DFT results

## α-Zn2V2O7 (C2/c)
PET-OMat-S (machine-learned potential) results
volume: 14.1 Å³ per atom
experiment: Zn2V2O7 (C2/m): volume 12.71 Å³/atom (diffraction)

## mercury molybdenum oxide (HgMoO4) (P2/c)
SevenNet-l3i5 (machine-learned potential) results
volume: 13.8 Å³ per atom
experiment: HgMoO4 (C2/c): volume 13.58 Å³/atom (diffraction)

## Cu4Al2InBS8 (C2), -0.5% biaxial strain in the (001) plane
GGA-PBEsol results
volume: 17.5 Å³ per atom

## rubidium thallium ruthenium fluoride (RbTlRuF6) (F-43m)
r²SCAN results
volume: 17.3 Å³ per atom

## Ba3Au2Zn2P4 (P-3m1), at 2 GPa
GGA-PBEsol results
volume: 23.1 Å³ per atom

## V-Ni compound V3Ni (Pm-3n)
MEAM (force field) results
volume: 13.1 Å³ per atom

## Co-Ni-Pt-Al compound Co2Ni3Pt3Al4 (Pm), under 10 GPa
EAM (force field) results
remark: doubtful: it relaxed to a cell whose proportions differ from the given one's by over 8%
volume: 12.7 Å³ per atom

## baddeleyite-type TaNO, under 20 GPa
r²SCAN+SOC results
volume: 10.0 Å³ per atom
experiment: TaNO (P21/c) at ambient pressure: volume 10.66 Å³/atom (diffraction)

## vanadium sulfide (V5S8) (C2/m)
MACE-MPA-0 (machine-learned potential) results
volume: 16.4 Å³ per atom

## InGa3BAs5 (R3m)
r²SCAN results
volume: 22.1 Å³ per atom

## Mn-Ga-Al compound MnGaAl3 (Imma), ferromagnetic configuration
SOGGA results
volume: 15.1 Å³ per atom

## Mn-Ni compound MnNi2 (C2/m), uniaxial [010] strain of +0.75%
r²SCAN results
volume: 11.4 Å³ per atom